Simulation summary

* the reaction COOH* → CO* + OH* on Ni-terminated δ-Ni2Si(100) (axes b < a < c): optB88-vdW//rev-vdW-DF2 (remark: the same calculation in rev-vdW-DF2 missed its lab check) activation barrier from the adsorbed reactant 0.21 eV
* 3-hexyne adsorbed on hydroxylated anatase TiO2(001), with 4.7 terminal OH per nm², coverage 0.78 per nm², intact: r2SCAN+rVV10 (remark: the real surface's reconstruction is left out) shortest nonbonded distance from adsorbate C to surface H 2.02 Å
* bare (111) face of copper, reaction [C6H13S]* + Ru(tmm)(CO)3 → [C6H13S]Ru(tmm)(CO)2* + CO (Ru(tmm)(CO)3 = tricarbonyl(trimethylenemethane)ruthenium) at a full inhibitor layer of hexanethiol (bound by HexSH → C6H13S* + ½ H2; 6.1 per nm²), less one molecule per cell,, 1.48 nm² cell: optB88-vdW//r2SCAN+rVV10 (remark: not checked against measurements; a structure isn't fully relaxed; from a constrained structure, not a true saddle) transition-state energy (relative to the separated reactants) 2.81 eV, activation barrier (from the adsorbed state) 3.56 eV
* gas-phase dissociative attachment (e + GaBr3(CO) → CO + GaBr3⁻): B2GP-PLYP-D3(BJ)//ωB97X-D3(BJ) (remark: not checked against measurements) thermochemical threshold energy at 0 K -1.68 eV
* a-Al2O3 with 7.2 OH/nm², etch step *Al + *OH + HF(g) + H2O(g) → *Al-F + H2O(g) + H2O(g) (HF turning OH into H2O, with H2O as the proton's relay), 1.11 nm² cell: r2SCAN+rVV10 (remark: one patch of a glass that a learned potential made; the surface is metastable, as it has a lower form) zero-point correction to the activation barrier (from the adsorbed state) 0.03 eV, zero-point correction to the transition-state energy (relative to the separated reactants) 0.22 eV, zero-point correction to the co-adsorption energy of both molecules before reaction 0.19 eV, zero-point correction to the reaction energy (from the separated reactants to the separated products) 0.02 eV
* cubic gallium phosphide, complex formed by a Ga vacancy defect and the H interstitial, in its lowest form at each charge: r2SCAN meta-GGA (remark: not checked against measurements) relaxation volume (charge 0) -3.3 Å³, slope of the formation energy with tensile biaxial strain in the (001) plane (charge 0) 20 meV/%, slope of the formation energy with tensile strain under uniaxial stress along [110] (charge 0, minimum over orientations) -6 meV/%, slope of the formation energy with tensile strain under uniaxial stress along [110] (charge 0, maximum over orientations) 26 meV/%
* (001)-oriented ferroelectric KNbO3 film (P4mm) sandwiched between short-circuited nickel-terminated NiAl(001) electrodes, 17 cation planes thick, ending in KO, CsCl-type NiAl strained to fit the film, abrupt single-domain model: LDA on r2SCAN+rVV10 geometries (remark: not checked against measurements; a band edge is near the Fermi level in r2SCAN+rVV10, so carriers may spill into the film) out-of-plane electric field in the film (negative if it opposes the polarization) -2.3 MV/cm
* θ-CuAl2 (space group I4/mcm), Sc on Cu's site: RPBE (remark: not checked against measurements) lowest principal value of the elastic dipole (positive if it expands the crystal) 2.7 eV, middle principal value of the elastic dipole (positive if it expands the crystal) 11.2 eV, highest principal value of the elastic dipole (positive if it expands the crystal) 18.2 eV
* 4H-SiC (space group P63mc), interstitial W, net spin 0 μB at charge +4 and 1 μB at charge +3: HSE06 hybrid DFT (remark: an unsure charge correction) transition level above valence band (+4/+3) 0.16 eV, transition level below conduction band (+4/+3) 2.98 eV
* monoclinic zirconia (space group P2_1/c), Al on the Zr site, charge -1, no free-carrier scattering, averaged over directions: HSE06 (partly with r2SCAN force constants) + T-matrix and Boltzmann transport (remark: the same calculation in r2SCAN missed its lab check on dopants that give free carriers; the defect's scattering is probably a little low; the host's anharmonic force constants fit less well than usual) threshold defect concentration (lowering the lattice thermal conductivity at 300 K by 10%) 7.5e+19 cm⁻³
* La-substituted m-phase HfO2 (P21/c) with a La cation fraction of 6.25% and a compensating O-vacancy fraction of 1.56%, clamped to the polar phase's (001) plane at +1% biaxial strain, in its own lowest orientation, one quasi-random Hf30La2O63 cell: r2SCAN+rVV10 density 9.852 g/cm³, effective polar phonon frequency 323 cm-1
* gaseous ZnMe(NEt2), name: (diethylamido)(methyl)zinc: ωB97M-V//ωB97X-D3(BJ) (remark: not checked against measurements) vertical ionization energy 7.39 eV, adiabatic ionization energy 7.18 eV
* hydroxylated monoclinic HfO2(-111), with 2.3 terminal OH and 2.3 bridging OH per nm², Cl atom (bonded to Zr, and to Hf of the surface; one of 2 alike) of intact adsorbed ZrCl4, coverage 0.76 per nm²: r2SCAN+rVV10 (remark: at best metastable, as a reacted form is lower; a bond of the surface opens) bond length Cl-Zr 2.68 Å, bond length Cl-Hf (to the surface) 2.60 Å, height above the adsorbate-free surface's top heavy atom 0.9 Å
* disilicon dinitride oxide (space group Cmc2_1), complex formed by P on the Si site and the H interstitial, charge 0, C1 symmetry, atom: the defect's H, with 1 P as neighbours: r2SCAN meta-GGA on-site force constant (stiffest axis, with all other atoms held) 19.7 eV/Å², on-site force constant (middle axis, with all other atoms held) 7.06 eV/Å², on-site force constant (softest axis, with all other atoms held) 5.52 eV/Å², harmonic zero-point energy with H less that with D 88 meV
* reaction TiF4* + Si* → TiF3* + SiF* on Si-terminated C49-TiSi2(021) (axes a < c < b): rev-vdW-DF2 (remark: this method puts whole depositions too far uphill; the surface itself rearranges) reaction energy (each species adsorbed separately) -1.16 eV
* NH adlayer on the N-terminated ε-TaN(10-11) surface, 1.12 nm² cell: optB88-vdW//rev-vdW-DF2 (remark: not checked against measurements; the surface itself rearranges; a forced packing, past saturation) mean formation energy per adsorbate (16.1 per nm², against NH3(g) and H2(g)) 0.46 eV, mean formation energy per adsorbate (17.0 per nm², against NH3(g) and H2(g)) 0.57 eV
* reaction Ru(EtCp)* + H* → Ru* + EtCpH* on Ru(10-15), EtCpH: 1-ethylcyclopentadiene: harmonic transition-state theory on rev-vdW-DF2 (remark: this method missed its lab check on barriers; the saddle is only one stage's, and another may be higher; DFT didn't follow the whole path) log10 of the forward rate constant in s⁻¹ (200 °C, per site at unit coverages) -4.9, log10 of the forward rate constant in s⁻¹ (300 °C, per site at unit coverages) -1.6, log10 of the forward rate constant in s⁻¹ (400 °C, per site at unit coverages) 0.7, log10 of the backward rate constant in s⁻¹ (300 °C, per site at unit coverages) 6.3
* gaseous AlH3(thf), name: trihydrido(tetrahydrofuran)aluminium: ωB97M-V//ωB97X-D3(BJ) (remark: not checked against measurements; the ion is at best metastable) anion vertical detachment energy (the anion is in loosely held pieces) 1.16 eV
* bare TiN(100), reaction HfCp(OMe)3 → C8H13HfO3* + H* (by C-H scission, with the H going to the surface's N; HfCp(OMe)3 = (cyclopentadienyl)trimethoxohafnium), 1.16 nm² cell, gas at 10 Pa: transition-state theory on r2SCAN+rVV10 (remark: this method missed its lab check on sticking probabilities; crowded by its periodic images; the product can fall back, so it assumes a further step that takes 1 s) log10 of the net rate per site in s⁻¹, ignoring competing reactions (150 °C) -13.4, log10 of the net rate per site in s⁻¹, ignoring competing reactions (250 °C) -11.1, log10 of the net rate per site in s⁻¹, ignoring competing reactions (350 °C) -9.4, log10 of the net rate per site in s⁻¹, ignoring competing reactions (450 °C) -8.3
* O-vacancy defect near the interface of an amorphous HfO2 film on amorphous InGaZnO4, 0.7 Å into the amorphous InGaZnO4 from interface 1, at a site bonded to 1 Hf + 1 In + 1 Zn: HSE06 hybrid DFT (remark: one site in one model; one charge is only metastable; the glass itself may hold the carrier; a nearby site is lower; a lower state of another sort isn't counted; a lower structure may be missing; this method missed its lab check; includes rebonding) vertical level above valence band of amorphous InGaZnO4 (charge +1 to +2) 1.28 eV, relaxation energy after the vertical transition (charge +1 to +2) 1.49 eV, mass-weighted displacement ΔQ between the charge states (+2/+1) 16.4 amu^½ Å
* XeF2 adsorption on OH- and H-covered Si(100)-2×1, one OH and one H per dimer, all OH on the same side of the row, coverage 0.85 per nm², intact: r2SCAN+rVV10 (remark: at best metastable, as a reacted form is lower in r2SCAN+rVV10) net Bader charge on the adsorbate -0.01 e, vacuum level shift on adsorption -0.07 eV
* gas-phase ion-pair formation e⁻ + Mo(O)EtCl → MoOCl⁻ + C2H5⁺ + e⁻: B2GP-PLYP-D3(BJ)//ωB97X-D3(BJ) (remark: not checked against measurements; a ground state's spin is unsure) thermochemical threshold energy at 0 K 9.37 eV
* beta-gallium oxide (space group C2/m), complex formed by Si on the Ga site and a Ga vacancy defect, charge -1, spin 1/2, on the Ga site with 4 O at a mean 1.84 Å and the Ga site with 4 O at a mean 1.84 Å, about Cs symmetry, nucleus: Ga with 6 O at 1.91 to 2.12 Å, 2.01 Å from the atom with the most spin: DD-PBE0 on HSE06 geometries (remark: this charge is never the stable one) quadrupole coupling eQVzz/h of ⁶⁹Ga 11.4 MHz, net spin on the atom (in its Voronoi cell) -0.007 electrons
* the reactant complex of the gas-phase reaction C6H5NH2 + SiF(OSiH3)3 → HF + Si(OSiH3)3(NHC6H5), singlet; second reactant: a molecular model of a fluoride; surface modeled: silica: ωB97X-D3(BJ) Si-N distance (bond that the reaction forms) 3.32 Å, Si-N Mayer bond order (bond that the reaction forms) 0.00
* palladium silicide (space group P-62m), self-supporting film (orientation (0001), thickness 0.19 nm), 1 atomic layer, both faces Pd/Si-terminated and cut 1.75 Å above the next Pd/Si layer, 300 K, current along [1-100]: PBEsol on rescaled r2SCAN geometries (remark: not checked against measurements) ballistic conductance per width (Fermi level shifted by -0.2 eV) 2.64 G₀/nm, ballistic conductance per width (Fermi level shifted by -0.1 eV) 2.67 G₀/nm, ballistic conductance per width (Fermi level shifted by +0.1 eV) 3.26 G₀/nm, ballistic conductance per width (Fermi level shifted by +0.2 eV) 3.76 G₀/nm
* LaRhIn5 (space group P4/mmm): r2SCAN meta-GGA lattice constant a 4.706 Å, lattice constant c 7.640 Å; vs measured: a = 4.673, c = 7.59 Å (single crystal, single-crystal X-ray diffraction)
* electron attachment to an isolated Ti(CF3)Cl3 molecule with dissociation into neutral TiCl3 and the CF3⁻ anion: PBE0-D3(BJ)//ωB97X-D3(BJ) (remark: not checked against measurements) thermochemical threshold energy at 0 K 0.35 eV
* Lu-doped wurtzite Al0.75Sc0.25N with Lu on 2.08% of cation sites, stress-free, one quasi-random Al35Sc12LuN48 cell, uniform polarization reversal through the layered hexagonal structure: DFT-LDA (remark: not checked against measurements) switching barrier 80.9 meV per formula unit, energy of the reversed state relative to the start, with the dopants left in place 7.0 meV per formula unit, spontaneous polarization (half the charge switched along c) 115.7 μC/cm²
* pseudomorphic Ni on Al(110): RPBE (remark: the same calculation in r2SCAN+rVV10 missed its lab check on wetting; includes a change of the substrate itself; a form with a torn or sheared substrate is lower) energy per atom to add monolayer 1 from the unstrained bulk metal (negative if it wets) -0.58 eV, energy per atom to add monolayer 2 from the unstrained bulk metal 0.62 eV, change in surface energy from the first monolayer, against the bulk metal -0.80 J/m², binding energy per atom of the first monolayer against free atoms (positive if bound) 4.72 eV, energy per atom to bury the first monolayer under the substrate's top layer -0.05 eV
* surface-bound CH2CNH on IrSi (011) in the b < a < c axis setting, Si-terminated: rev-vdW-DF2 N-H bond length within the adsorbate 1.03 Å
* gaseous PHBr2, name: dibromophosphine: r2SCAN-D4//ωB97X-D3(BJ) (remark: not checked against measurements) adiabatic ionization energy 9.14 eV, vertical electron affinity 0.22 eV, adiabatic electron affinity 1.82 eV, anion vertical detachment energy 3.64 eV
* F on O's site in amorphous In-Ga-Zn oxide (In:Ga:Zn = 3:1:1), at an O site originally bonded to In at 2.06 Å, In at 2.06 Å, In at 2.17 Å, Fermi level at the conduction band minimum, against ½F2 and ½O2: DD-PBE0 (remark: a learned potential made the glass; not checked against measurements; one site in one model) formation energy (charge +1) -1.05 eV, formation energy (charge -1) -0.90 eV